DFT results

rhombohedral Mg3Pt2In2 (R-3m) was studied in r2SCAN, where its volume equals 19.2 Å³ per atom.
HfTi2P4 (Immm) was studied in MACE-MPA-0 (machine-learned potential), where its volume equals 15.4 Å³ per atom.
cubic Mg2GeO4 (Fd-3m) (under 2.5 GPa) was studied in r²SCAN+D3(BJ), where its volume equals 9.8 Å³ per atom. When Mg2GeO4 (Fd-3m) at ambient pressure is measured, the volume is 10.01 Å³/atom (diffraction).
Within PBEsol, orthorhombic WCrPd6 (Pmm2) is found to have a volume of 14.4 Å³ per atom.